First-principles data

hybrid DFT (HSE06) run on In2Ga2BAs5 in I-4m2, +4.5% uniaxial strain along [110] finished: computed direct gap E_g,dir = 0.348 eV
DFT-PBEsol run on manganese gallium nitride in P4/mmm (remark: not the ground state; doubtful: the cells may be in different spin or electronic states, so their differences needn't come from the stated change) finished: volume = 10 Å3/atom [measured: Mn3GaN (Pm-3m): volume 11.85 Å³/atom (diffraction)]
MACE-MPA-0 (machine-learned potential) run on PdAu2Cu9 in P-3m1 finished: lowest Γ-point phonon frequency excluding acoustic modes (imaginary reported as negative) = 64.65 cm-1
r²SCAN+SOC run on NbW2Pd3 in P4/mmm finished: volume = 15 Å3/atom
DFT (r2SCAN) run on KInCl3 in R3 finished: lattice parameter a = 7.573 Å, cell parameter along the c axis = 19.14 Å, D_calc = 2.728 g/cm^3, mean nearest-neighbour (NN) spacing = 2.708 Å, shortest bond length from Cl to its first coordination sphere = 2.524 Å, first-shell Cl bond distance (max.) = 2.566 Å
DFT (r2SCAN) run on SrCuTeF in P4/nmm finished: computed band gap E_g = 1.8 eV
HSE06+BSE run on rubidium azide in P4/mmm, on the lattice of CsN3 finished: exciton binding energy (lowest direct state) = 3.089 eV, E_opt (first bright exciton) = 3.937 eV
SOGGA11 run on ScAg5 in P-62m finished: density of electronic states g(E) within roughly 0.2 eV on either side of the Fermi level = 0.578 states/eV per atom
HSE03 run on GaAl2N3 in P63mc, +0.5% biaxial strain in the (0001) plane finished: computed direct gap E_g,dir = 4.309 eV [measured: GaAl2N3 (alloy, P63mc): band gap 4.87 eV (film, optical transmittance and reflectance)]
PBEsol+SOC run on PtPdTe4 in P-3m1 (remark: doubtful: the average over energy may be far from the value at the Fermi level itself, and can even change the other way) finished: density of electronic states g(E) within roughly 0.2 eV on either side of the Fermi level = 0.489 states/eV per atom
DFT (r2SCAN) run on Sr2CaSnTe4 in P2/m finished: ε(0) = 23
GLLB-SC run on BaMgSbH in P3m1 finished: computed band gap E_g = 3.4 eV
DFT (LDA) run on W2TiMoSe8 in Pmm2, +2.25% shear strain between [010] and [100] finished: density of electronic states g(E) within roughly 0.4 eV on either side of the Fermi level = 0.360 states/eV per atom, strain energy per atom = 0.532 meV per atom, stress in shear = 0.376 GPa
MACE-MPA-0 (machine-learned potential) run on CaO in F-43m finished: volume = 19 Å3/atom [measured: CaO (Fm-3m): volume 13.97 Å³/atom (293 K, diffraction)]
BEEF-vdW run on Ti3SSe3Te2 in P3m1 finished: heat of formation = -1.0 eV per atom
hybrid DFT (HSE06) run on ZrCo2Sb2 in I4/mmm finished: heat of formation = -0.1 eV per atom